InGa3S6 (C2/m) | r2SCAN+rVV10 | formation energy -0.8 eV per atom
Cu2GeO4 (I4_1/a) | r2SCAN+U | maximum on-site magnetic moment 0.69 μB | magnetic polarization J 0.00 T | ferromagnetic stabilization energy relative to the lowest competing magnetic order -29 meV per magnetic atom [lab value: Cu2GeO4 (I41/amd): ordered moment 0.89 μB (for Cu, 2 K, neutron powder diffraction)]
PtAu2ZrO5 (Pmn2_1) | r2SCAN+rVV10 | volume per atom 14 Å^3/atom
Ru2WO6 (P-42_1m) | DFT-r2SCAN (remark: the magnetic order is undecided) | maximum on-site magnetic moment 0.77 μB | magnetic polarization J 0.12 T | abs((N_↑ − N_↓)/(N_↑ + N_↓)) at E_F 42 % | ferromagnetic stabilization energy relative to the lowest competing magnetic order -14 meV per magnetic atom
HfAl4GeSb (Amm2) | DFT-r2SCAN | volume per atom 20 Å^3/atom
KBa7Ni8O24 (P-6m2) | DFT-r2SCAN | bulk modulus 89 GPa
Ru2IrO7 (Pnna) | r2SCAN+rVV10 | crystal density 8.04 g cm⁻³ | energy above the lowest-energy combination of other phases 56 meV atom⁻¹ | atomisation energy per atom 5.09 eV per atom | electronic density of states at the Fermi level N(E_F) 0.13 per eV per atom
BaInNb2N5 (Pna2_1) | DFT-r2SCAN | volume per atom 18 Å^3/atom
TiSbTe4 (P2/c) | r2SCAN+rVV10 | formation energy -0.4 eV per atom
Hg3Cd4Te6I2 (Cm), (1 1 -1) surface plane | r2SCAN+rVV10 (remark: perhaps lowered by a distortion) | surface energy per unit area 0.3 J m⁻²
MnCoAsF (Pmm2) | r2SCAN+rVV10 (remark: the magnetic order is undecided) | maximum on-site magnetic moment 4.35 μB | magnetic polarization J 0.09 T | abs((N_↑ − N_↓)/(N_↑ + N_↓)) at E_F 9 % | ferromagnetic stabilization energy relative to the lowest competing magnetic order -37 meV per magnetic atom
Y2SnBi (Cmcm) | the RPA on formation and cohesion (on r2SCAN's orbitals) (remark: from white Sn) | random-phase-approximation (RPA) formation energy -0.98 eV per atom
BiVO3 (Cc) | r2SCAN+U (remark: not an altermagnet) | current spin polarization along the optimal direction 0.00 % | maximal altermagnetic spin-splitting energy 0.00 eV | mean altermagnetic band splitting 0.000 eV
HfTaN3 (Pnma) | r2SCANh | volume per atom 10 Å^3/atom
Rb2TlGaO4 (I-4) | DFT-r2SCAN | calculated bandgap 1.9 eV
full-Heusler Co2TiSi, (2 1 1) surface plane | DFT-r2SCAN | surface energy per unit area 2.8 J m⁻²
CoFeO(PO4) (Pnma) | r2SCAN+U | maximum on-site magnetic moment 3.90 μB | magnetic polarization J 0.00 T | ferromagnetic stabilization energy relative to the lowest competing magnetic order -73 meV per magnetic atom
TmB12C2 (Immm), (0 1 1) surface plane | DFT-r2SCAN | surface energy per unit area 1.8 J m⁻²
Ti3Mn4AlH (Pmmm) | DFT-r2SCAN | net magnetic moment μ 0.9 μ_B/atom
SiNF (Pca21) | DFT-r2SCAN | G 42 GPa | Young modulus 99 GPa
CoPdZn2 (Fm-3m) | DFT-PBEsol | G 66 GPa | Young modulus 175 GPa
Ca2MgS3 (Pnma), (201) surface | DFT-r2SCAN | surface energy per unit area 0.7 J m⁻²
LaSn3Si3 (P-3) | DFT-r2SCAN | volume per atom 24 Å^3/atom
Cr3Ti5O16 (Cm) | r2SCAN+U | formation energy -2.8 eV per atom